Computed values

LaAuS in Cmce / r2SCAN+rVV10 / crystallographic density D_x: 8.82 g/cm3 / energy relative to the most stable decomposition products: 33 meV per atom / cohesive energy: 5.42 eV per atom / total density of states (TDOS) at E_F: 0.23 per eV per atom
AgAlO2 in P31m / r²SCAN / calculated electronic band gap: 1.31 eV [measured: AgAlO2 (Pna21): band gap = 2.8 eV (powder)]
VI3 in P4_2/m, tetragonal / r2SCAN+U+rVV10 / E_form: -0.53 eV per atom [measured: VI3 (phase not stated): formation enthalpy = -280.3 kJ/mol (298 K)]
Cu2NaO2 in C2/m, monoclinic / r2SCAN+U / crystallographic density D_x: 5.18 g/cm3 / energy relative to the most stable decomposition products: -34 meV per atom
Sn3Mn2Si4 in I4/mmm, tetragonal, double counting: fixed, bands: pbesol, kelvin: 600 / PBEsol+DMFT at 600 K with a fixed double counting, paramagnetic / energy gap from paramagnetic DMFT: 0.0 eV / ratio of the DMFT effective mass to the band mass: 1.31 / coefficient of the T-linear electronic heat capacity per formula unit in DMFT: 11.7 mJ/(mol K²) / local magnetic moment at long times in dynamical mean-field theory: 0.38 Bohr magnetons / largest DMFT instantaneous local moment m_inst along the spin quantisation axis: 1.83 Bohr magnetons
CrZn2O4 in Fd-3m, cubic / r2SCAN+U / crystallographic density D_x: 5.64 g/cm3 / energy relative to the most stable decomposition products: 134 meV per atom
CoCrYSi2 in P4/nmm, tetragonal, (1 0 4) facet / r²SCAN / surface energy: 1.86 J m-2
Ge2TeO6 in P-31m, trigonal, (10-11) facet / r²SCAN / surface energy: 0.52 J m-2
PdAg3YO4 in P1, triclinic / r²SCAN / volume per atom: 15.3 Å³/atom
CoVAs in Pnma, orthorhombic / r²SCAN / maximum on-site magnetic moment: 1.70 Bohr magnetons / saturation magnetization: 0.00 T
Al14CuFe7 in P4/mmm, tetragonal / r²SCAN / net magnetic moment μ: 0.00 μB/atom
PtGeSe in Pmn2_1, orthorhombic / r2SCAN+rVV10 / crystallographic density D_x: 10.13 g/cm3 / cohesive energy: 4.89 eV per atom / total density of states (TDOS) at E_F: 0.033 per eV per atom [measured: PtGeSe (Pca21): density = 10.57 g/cm³ (X-ray density)]
RhAg2SiSe5 in C2/m, monoclinic / HSE06+D3 / net magnetic moment μ: 0.00 μB/atom
In2HfO5 in Cmcm / r²SCAN / net magnetic moment μ: 0.00 μB/atom
BaPd3Si5 in P213 / r²SCAN / volume per atom: 17.6 Å³/atom
Fe21Zn2Mg7O39N in P1, triclinic / r²SCAN / E_form: -1.86 eV per atom